crystal, symmetry, case, method, result, expt.
Cu2CdSiS2Se2, Fmm2, -, r²SCAN, calculated minimum direct energy gap 1.097 eV, -
hafnium oxide (HfO2), No. 137, +3% (110) biaxial strain, r²SCAN, calculated minimum direct energy gap 5.149 eV, unstrained HfO2 (phase not stated): smallest direct gap = 5.9 eV
rhombohedral Se, R-3, at 4 GPa, LDA, calculated minimum direct energy gap 0.545 eV, Se (P3221) at ambient pressure: smallest direct gap = 1.95 eV (at an unstated temperature)
SnCuYSe2S, No. 9, +2.4% (100) biaxial strain, GW (G0W0@r2SCAN), calculated minimum direct energy gap 1.917 eV, -
magnesium silicide (Mg2Si), No. 225, "+2% (111) biaxial strain, out-of-plane dimension fixed", HSE06, calculated minimum direct energy gap 2.266 eV, "unstrained Mg2Si (fluorite, Fm-3m): smallest direct gap = 2.1 eV (Γ15 to Γ1 transition, from optical spectra)"
ZnAl2Se4, P-42m, -, HSE06, calculated minimum direct energy gap 3.086 eV, "ZnAl2Se4 (I-4): band gap = 3.52 eV (13 K, optical energy gap)"
cesium calcium magnesium sulfide (Cs2CaMg2S4), No. 12, -, DD-RSH-CAM, calculated minimum direct energy gap 4.971 eV, -
cadmium zinc telluride (Cd6ZnTe7), No. 160, -, HSE06, calculated minimum direct energy gap 1.522 eV, -
zinc tin phosphide (ZnSnP2), No. 115, +2% (001) biaxial strain, HSE06, calculated minimum direct energy gap 1.201 eV, "unstrained ZnSnP2 (chalcopyrite, I-42d): band gap = 1.66 eV (at Γ)"
Al3InSb2As2, No. 8, -, B1WC, calculated minimum direct energy gap 0.699 eV, -
MgCd3Zn2Se6, P3m1, -, HSE06, calculated minimum direct energy gap 1.856 eV; hole effective mass (harmonic mean over directions) 0.408 m₀, -
Sc2FeRuIn2, Amm2, +1.2% uniaxial strain along [100], HSE06, calculated minimum direct energy gap 0.891 eV; energy relative to the unstrained structure 1.461 meV/atom; uniaxial stress (tension positive) 2.185 GPa, -
SnCdAg2STe3, No. 8, -, r2SCANh, calculated minimum direct energy gap 0.655 eV, -
Ga4B3P7, R3m, -, HSE06, calculated minimum direct energy gap 1.842 eV; hole effective mass (harmonic mean over directions) 0.259 m₀, -
magnesium carbide (Mg2C3), No. 12, -, HSE06, calculated minimum direct energy gap 3.113 eV, -
MgB2GeO6, R-3, "+4.5% biaxial strain in the (11-20) plane, other dimensions held", GGA-PBEsol, calculated minimum direct energy gap 3.864 eV, -
zincblende GaSb, No. 216, +0.8% (111) biaxial strain, r²SCAN, calculated minimum direct energy gap 0.270 eV, "unstrained GaSb (zincblende, F-43m): band gap = 0.73 eV (300 K)"
cadmium mercury zinc sulfide (CdHg3ZnS5), No. 44, pressurized to 2 GPa, HSE06, calculated minimum direct energy gap 1.212 eV, -
rubidium yttrium scandium sulfide (Rb2YScS4), No. 164, -, HSE06, calculated minimum direct energy gap 3.726 eV, -
moissanite-6H (SiC), -, "+2.4% (0001) biaxial strain, out-of-plane dimension fixed", DD-PBE0, calculated minimum direct energy gap 4.052 eV, "unstrained SiC (cubic, F-43m): smallest direct gap = 6.0 eV (300 K)"
Sr3Ba3P3ICl2, No. 8, -2.4% (001) biaxial strain, HLE17, calculated minimum direct energy gap 2.052 eV, -
rubidium silver titanium selenide (Rb2Ag2TiSe4), No. 21, -, r2SCAN+rVV10, calculated minimum direct energy gap 1.780 eV, -
Zn5S4Te, P3m1, "-3% uniaxial strain along [1-100], other dimensions held", HSE06, calculated minimum direct energy gap 0.938 eV; energy relative to the unstrained structure 6.949 meV/atom; uniaxial stress (tension positive) -3.487 GPa, -
cesium silver rhodium fluoride (CsAg2RhF6), No. 148, uniaxial [11-20] strain of +0.8%, r2SCAN+rVV10+SOC, calculated minimum direct energy gap 2.212 eV, -